First-principles data

A neutral missing arsenic atom (V_As) in tetragonal Al4PAsSb2 (I-4, tetragonal) (simulation box of 40 atoms) was studied in DFT-PBEsol (remark: doubtful: the moment doesn't fit the electron count, so bands are partly filled on this k-mesh), where its computed largest gap near E_F equals 0.484 eV and its computed HOMO-LUMO energy gap ΔE_HL equals 0.000 eV. A neutral missing oxygen atom (V_O) (next to 1 Na and 3 Zn) in monoclinic KNaZn3O4 (Cm, monoclinic) (simulation box of 27 atoms) was studied in DD-r2SCANH, where its computed largest gap near E_F equals 3.942 eV and its computed HOMO-LUMO energy gap ΔE_HL equals 3.942 eV. Within DFT-HSE06, a carbon-for-oxygen substitution (C_O) in trigonal SrRu2O6 (P-31m, trigonal) (5.56% C-doped) (remark: doubtful: a hybrid seldom loses a moment, so this one has probably kept a false state from its start) is found to have a computed largest gap near E_F of 0.708 eV, a computed HOMO-LUMO energy gap ΔE_HL of 0.708 eV, a net spin magnetisation per cell of 0.000 Bohr magnetons and a maximum spin magnetic moment on a single atom of 2.051 Bohr magnetons. Measurements on undoped SrRu2O6 (P-31m) find a band gap of 0.4 eV (single crystal, 10 K, Ru L3 RIXS). Within DFT-PBEsol, a neutral interstitial lithium atom (Li_i) in orthorhombic Sr2SiS4 (Ama2, orthorhombic) (simulation box of 28 atoms) is found to have a computed largest gap near E_F of 2.673 eV and a computed HOMO-LUMO energy gap ΔE_HL of 0.000 eV. Measurements on undoped Sr2SiS4 (monoclinic P21/m) find a band gap of 4.35 eV (powder, diffuse reflectance). orthorhombic SnZrS3 (Pnma, orthorhombic) was studied in DFT-HSE06, where its computed largest gap near E_F equals 1.716 eV and its computed HOMO-LUMO energy gap ΔE_HL equals 1.716 eV. When it is measured, the band gap is 1.16 eV (powder, optical measurement). A neutral Sb-on-As antisite (site 2 of 3) in GaAlAsSb (P1) (36-atom cell) was studied in DFT-HSE06, where its computed largest gap near E_F equals 1.122 eV and its computed HOMO-LUMO energy gap ΔE_HL equals 1.122 eV. Neutral antisite antimony on the arsenic sublattice (Sb_As) (site 2 of 2) in tetragonal In6P2As3Sb (P-4m2, tetragonal) (simulation box of 24 atoms) was studied in DFT-HSE06, where its computed largest gap near E_F equals 0.498 eV and its computed HOMO-LUMO energy gap ΔE_HL equals 0.498 eV. Within DD-RSH-CAM, a gold-for-zinc substitution (Au_Zn) (site 1 of 2) in α-Zn2SiO4 (1 out of 12) (remark: doubtful) is found to have a computed largest gap near E_F of 4.210 eV. In the lab, undoped Zn2SiO4 (willemite, R-3) shows a band gap of 5.4 eV. Within SOGGA11-X, monoclinic Zn3AsCl3 (Pm, monoclinic) is found to have a computed largest gap near E_F of 3.603 eV and a computed HOMO-LUMO energy gap ΔE_HL of 3.603 eV. Within DFT-HSE06, a neutral missing strontium atom (V_Sr) in rhombohedral Sr2PAt (R-3m, rhombohedral) (simulation box of 28 atoms) is found to have a computed largest gap near E_F of 1.320 eV, a computed HOMO-LUMO energy gap ΔE_HL of 0.710 eV, a net spin magnetisation per cell of 2 Bohr magnetons and a maximum spin magnetic moment on a single atom of 0.234 Bohr magnetons. A cobalt-for-iron substitution (Co_Fe) in triclinic FeAsO4 (P-1, triclinic) (1 out of 10) was studied in RS-DDH, where its computed largest gap near E_F equals 3.706 eV, its computed HOMO-LUMO energy gap ΔE_HL equals 3.706 eV, its net spin magnetisation per cell equals 1 Bohr magnetons and its maximum spin magnetic moment on a single atom equals 4.062 Bohr magnetons. Cd substituting for Cu in BeCu2SiS4 (I-42m) (1 in 10) was studied in r2SCAN+rVV10, where its computed largest gap near E_F equals 1.673 eV and its computed HOMO-LUMO energy gap ΔE_HL equals 0.000 eV. Ga3BP4 (Amm2) was studied in GW (G0W0 from r2SCAN), where its computed largest gap near E_F equals 1.594 eV and its computed HOMO-LUMO energy gap ΔE_HL equals 1.594 eV. ε-FeSi (P213, cubic) was studied in PBE0, where its computed largest gap near E_F equals 2.262 eV and its computed HOMO-LUMO energy gap ΔE_HL equals 2.262 eV. Experiment gives FeSi (P213) a band gap of 0.06 eV (B20, approximate value). tetragonal MgBeSi2P4 (I-4, tetragonal) was studied in DFT (LDA), where its computed largest gap near E_F equals 1.185 eV and its computed HOMO-LUMO energy gap ΔE_HL equals 1.185 eV. tetragonal Be2SeTe (P-4m2, tetragonal) was studied in AM05, where its computed largest gap near E_F equals 1.822 eV and its computed HOMO-LUMO energy gap ΔE_HL equals 1.822 eV. Within DD-RSH-CAM, a neutral thallium interstitial (Tl_i) in rhombohedral Li2TlBiCl6 (R-3, rhombohedral) (simulation box of 30 atoms) (remark: doubtful) is found to have a computed largest gap near E_F of 2.911 eV. Within DFT-HSE06, Sb substituting for Zn (site 2 of 5) in 15R-ZnS (R3m) (20% Sb) is found to have a computed largest gap near E_F of 0.445 eV and a computed HOMO-LUMO energy gap ΔE_HL of 0.000 eV. Experiment gives undoped ZnS (β, zincblende, F-43m) a band gap of 3.84 eV. A titanium-for-vanadium substitution (Ti_V) (site 3 of 3) in monoclinic Ba2V3O9 (P21, monoclinic) (1 out of 6) was studied in r2SCAN+D3(BJ) (remark: doubtful), where its computed largest gap near E_F equals 1.552 eV. Pt substituting for In in In2Ge2O7 (Fd-3m) (1 in 8) was studied in DFT-PBEsol (remark: doubtful), where its computed largest gap near E_F equals 0.731 eV. Experimentally, undoped In2Ge2O7 (C2/m) has a band gap of 4.43 eV. Within DFT-r2SCAN, Bi substituting for Te in Ga2SeTe2 (Cm) (1 in 14) is found to have a computed largest gap near E_F of 1.347 eV and a computed HOMO-LUMO energy gap ΔE_HL of 0.000 eV. As measured, undoped Ga2SeTe2 (defect zincblende, vacancies without long-range order, F-43m) has a band gap of 1.27 eV (optical transmission and reflectance). Within DFT-HSE06, a 2D sheet of InSiS3 is found to have a computed largest gap near E_F of 2.419 eV and a computed HOMO-LUMO energy gap ΔE_HL of 2.419 eV. Within DFT-HSE06, beta-KP2SbSe6 is found to have a computed largest gap near E_F of 2.713 eV and a computed HOMO-LUMO energy gap ΔE_HL of 2.713 eV. rhombohedral Ag3TaSSe3 (R3m, rhombohedral) was studied in DFT-HSE06, where its computed largest gap near E_F equals 2.433 eV and its computed HOMO-LUMO energy gap ΔE_HL equals 2.433 eV. Within DD-RSH-CAM, neutral antisite gold on the magnesium sublattice (Au_Mg) in monoclinic MgAu2O4 (C2/c, monoclinic) (simulation box of 28 atoms) is found to have a computed largest gap near E_F of 2.601 eV, a computed HOMO-LUMO energy gap ΔE_HL of 2.601 eV, a net spin magnetisation per cell of 1 Bohr magnetons and a maximum spin magnetic moment on a single atom of 0.599 Bohr magnetons. A neutral missing nitrogen atom (V_N) (next to 6 Sc) in trigonal Sc3In2GaN6 (P-3m1, trigonal) (simulation box of 36 atoms) was studied in r2SCAN+D3(BJ), where its computed largest gap near E_F equals 0.611 eV and its computed HOMO-LUMO energy gap ΔE_HL equals 0.000 eV. A neutral missing silicon atom (V_Si) in rhombohedral Li2SiTeO6 (R3, rhombohedral) (simulation box of 70 atoms) was studied in MS-PBEl, where its computed largest gap near E_F equals 2.523 eV and its computed HOMO-LUMO energy gap ΔE_HL equals 0.000 eV. Within r2SCANh, trigonal TiSiC2 (P3m1, trigonal) is found to have a computed largest gap near E_F of 1.708 eV and a computed HOMO-LUMO energy gap ΔE_HL of 1.708 eV. rhombohedral NiPbF6 (R-3, rhombohedral) was studied in DFT-HSE06, where its computed largest gap near E_F equals 2.970 eV, its computed HOMO-LUMO energy gap ΔE_HL equals 2.970 eV and its maximum spin magnetic moment on a single atom equals 1.790 Bohr magnetons. A gallium-for-tellurium substitution (Ga_Te) in gamma-TeO2 (1 out of 8) was studied in r2SCAN+D3(BJ)-ATM, where its computed largest gap near E_F equals 1.690 eV and its computed HOMO-LUMO energy gap ΔE_HL equals 0.442 eV. Experiment gives undoped TeO2 (amorphous) an optical gap of 3.79 eV (UV optical absorption). As substituting for N (site 1 of 2) in Ba2CN2BrI (Cm) (1 in 8) was studied in DFT-HSE06, where its computed largest gap near E_F equals 3.712 eV and its computed HOMO-LUMO energy gap ΔE_HL equals 3.712 eV. Within DFT-HSE06, a copper-for-magnesium substitution (Cu_Mg) (site 2 of 3) in monoclinic Mg3CdZn4S8 (Cm, monoclinic) (1 out of 6) is found to have a computed largest gap near E_F of 1.970 eV, a computed HOMO-LUMO energy gap ΔE_HL of 1.014 eV, a net spin magnetisation per cell of 1 Bohr magnetons and a maximum spin magnetic moment on a single atom of 0.573 Bohr magnetons.